Computed values

At the r2SCAN level, NaInTe2 (I-42d, #122) shows a V/N of 38 Å³ per atom. In the lab, NaInTe2 (I4/mcm) shows a volume of 31.53 Å³/atom (diffraction).
At the r2SCAN level, Sc5Ge4 (Pnma, #62) shows a calculated energy gap of 0.0 eV.
According to r2SCAN, BaSr5Nb36O96 (C2, #5) has a ΔH_f of -3.0 eV/atom.
According to r2SCAN, ScNi5 (P6/mmm) has a density of 7.50 g/cc, a formation energy with respect to competing phases of 14 meV atom⁻¹, a cohesive energy of 4.81 eV/atom and a total DOS at the Fermi energy of 0.71 per eV per atom.
According to r2SCAN, NaAgBi (P-6m2) (remark: with spin-orbit coupling) has a formation energy with respect to competing phases of 55 meV atom⁻¹.
According to HSE06 with spin-orbit coupling where it matters, over all directions, ScGaO3 (C2/m, #12) has a conduction-band effective mass of 0.45 m_e.
At the HSE06+D3 level, ordered CdTe0.25S0.75 (Pmm2, #25) shows a magnetization M of 0.0 μ_B/atom.
At the the study of adsorption in HSE06 (starting from r2SCAN's structures) level, a (011) slab of BaCdO2 (Pnma, #62) shows an E_ad of H using HSE06 of -0.48 eV.